Simulation summary

As measured, Cu (Fm-3m) has a volume of 11.50 Å³/atom (diffraction).
Task: estimate the PET-MAD-S 1.6 (machine-learned potential) result for Cu (Fm-3m).
Answer: volume 11.5 Å³/atom

Task: estimate the DFT-LDA result for In<sub>3</sub>Al<sub>3</sub>Sb<sub>2</sub>PAs<sub>3</sub> (P31m) (remark: doubtful: it includes the strain energy of another functional's geometry).
Answer: formation energy -0.23 eV/atom